crystal	space group	case	theory	remark	result	experiment
SrCa2Zn2Si2	R-3m	(11-20) surface, 4.2 Å film	HSE	doubtful: it includes the strain energy of another functional's geometry	surface energy 0.9 J/m²	-
FeRuSrGe2	I-4m2	neutral vacancy on the ruthenium sublattice, supercell size: 25 atoms	r²SCAN+rVV10	-	DOS near E$_{F}$ (about ±0.4 eV) 0.470 states/eV per atom; spin polarization near the Fermi level -18.79 %; net μ$_{spin}$ per cell 11.97 μB; highest spin moment of any atom 2.617 μB	-
FeAgF$_{4}$	Cmcm	-	r²SCAN+rVV10	not the ground state	calculated largest energy gap near the Fermi level 0.768 eV; calculated energy gap between occupied and unoccupied states 0.768 eV	-
epsilon-FeSi-type NiSi	-	Co$_{\mathrm{Ni}}$, 6.25% Co doping	r²SCAN	-	cell parameter a 4.456 Å; mean distance between the dopant and its 7 nearest neighbours 2.360 Å; per-atom volume change ΔV/V$_{0}$ -0.577 %	-
NiGeO3	R-3	-	GGA-PBEsol	-	ΔE$_{f}$ -1.3 eV atom⁻¹	-
LaMgNO	Pca2$_{1}$	-	GGA-PBEsol	-	reciprocal of the direction-averaged inverse hole effective mass 0.894 m₀; G$_{Hill}$ 38.06 GPa; aggregate Young's modulus Y (VRH) 100.9 GPa; Poisson's ratio from the Hill-averaged bulk and shear moduli 0.325; polycrystalline longitudinal sound velocity 5.326 km s⁻¹	-
cubic perovskite SrFeO3	Pm-3m	-	SCAN	-	DOS near E$_{F}$ (about ±0.4 eV) 0.176 states/eV per atom; spin polarization near the Fermi level 3.73 %; highest spin moment of any atom 3.313 μB	ordered moment 2.96 μB (for Fe, at 2 K, by neutron diffraction, on a single crystal)
K$_{2}$HOCl	P2$_{1}$/m	-	r²SCAN+D3(BJ)	-	average volume per atom 20 Å^3/atom	-
AlHf$_{4}$C$_{2}$Te	P$\bar{6}$m2	-	r²SCAN	-	DOS near E$_{F}$ (about ±0.2 eV) 0.187 states/eV per atom	-
ordered Mg$_{0.875}$Zn$_{0.125}$O	Cm	S$_{\mathrm{O}}$ (site 3 of 8), 1 out of 32	r²SCAN+D3(BJ)	-	calculated largest energy gap near the Fermi level 3.290 eV; calculated energy gap between occupied and unoccupied states 3.290 eV	-
(010) Ga$_{2}$TiF$_{8}$ surface	C2/m	3.4-Å-thick slab	HISS+SOC	-	calculated band gap 4.8 eV	-
Pd6Au5In	Immm	(001) surface, 6.2 Å film	GGA-PBEsol	doubtful: the k-mesh, or the interpolation on it, may be too coarse	workfunction 5.3 eV	-